Computed values

We ran DFT (PBEsol) on AlBaInO4 (space group P63) and found that its cell volume per atom is 16.6 Å³/atom.
We ran PET-OMat-S (machine-learned potential) on CoFePd4Ta2 (space group Cmmm) and found that its cell volume per atom is 14.6 Å³/atom.
When Cu3Au-type Pt3Ti is calculated with DFT (PBEsol), the cell volume per atom is 14.8 Å³/atom. In experiments on it, the volume is 14.80 Å³/atom (diffraction).
When CuKO (space group I4/mmm) (+3% equibiaxial strain in (001)) is calculated with SevenNet-l3i5 (machine-learned potential), the cell volume per atom is 21.1 Å³/atom. In the lab, unstrained CuKO (I4/mmm) shows a volume of 19.82 Å³/atom (diffraction).
We ran MS2 on AuGaTi (space group F-43m) (-3.6% equibiaxial strain in (001)) and found that its cell volume per atom is 17.9 Å³/atom.
When Mg5PdGa (space group P4/mmm) is calculated with PET-MAD-S 1.6 (machine-learned potential), the cell volume per atom is 19.9 Å³/atom.
When InO4Os (space group P21/c) is calculated with HSE06 hybrid DFT (remark: doubtful), the cell volume per atom is 11.7 Å³/atom.
We ran DFT (PBEsol) on Mg2NbO3 (space group C2/m) and found that its cell volume per atom is 9.6 Å³/atom.
When O12Sc2WY4 (space group P1) is calculated with PET-MAD-S 1.6 (machine-learned potential), the cell volume per atom is 12.8 Å³/atom.
When C2TaV2 (space group Immm) is calculated with vdW-DF3-opt2, the cell volume per atom is 11.3 Å³/atom.
We ran OFR2 on Pt2RhZn (space group Cmmm) (-4.5% equibiaxial strain in (001)) and found that its cell volume per atom is 13.7 Å³/atom.
When CuNiSn2 (space group P-3m1) is calculated with DFT (PBEsol), the cell volume per atom is 17.4 Å³/atom.
We ran PET-OMat-S (machine-learned potential) on ordered In0.5Ga0.25Al0.25N (space group P-42m) (-3% equibiaxial strain in (001)) and found that its cell volume per atom is 13.1 Å³/atom.
When W (space group P6/mmm) is calculated with HSE06 hybrid DFT, the cell volume per atom is 16.2 Å³/atom. Experimentally, W (Im-3m) has a volume of 15.85 Å³/atom (298 K, diffraction).
When GeNbPd (space group I4/mmm) is calculated with HSE06 hybrid DFT, the cell volume per atom is 15.8 Å³/atom.
When half-Heusler BiRhZr (-1% equibiaxial strain in (001)) is calculated with SCAN, the cell volume per atom is 21.3 Å³/atom.
When K2O6SnW (space group Fm-3m) is calculated with r2SCAN meta-GGA, the cell volume per atom is 12.7 Å³/atom.
When Cd2Zn3O5 (space group Cm) is calculated with HSE06 hybrid DFT, the cell volume per atom is 13.5 Å³/atom.
When zinc orthosilicate (space group I-42m) is calculated with r2SCAN meta-GGA, the cell volume per atom is 12.3 Å³/atom. Experiment gives Zn2SiO4 (R-3) a volume of 12.46 Å³/atom (diffraction).
We ran MS-PBEl on MoPtTaZn (space group Pmmm) and found that its cell volume per atom is 15.3 Å³/atom.
We ran mBEEF on H2HfSe (space group R3m) and found that its cell volume per atom is 11.8 Å³/atom.
We ran SOGGA11 on ordered MgZn0.75Hg0.25As (space group P1) and found that its cell volume per atom is 21.8 Å³/atom.
When Al2LaSi2 (space group P-3m1) (+3% equibiaxial strain in (0001)) is calculated with PET-MAD-S 1.6 (machine-learned potential), the cell volume per atom is 22.6 Å³/atom.
We ran DFT-LDA on Ba2NaSr (space group Pmmm) and found that its cell volume per atom is 47.8 Å³/atom.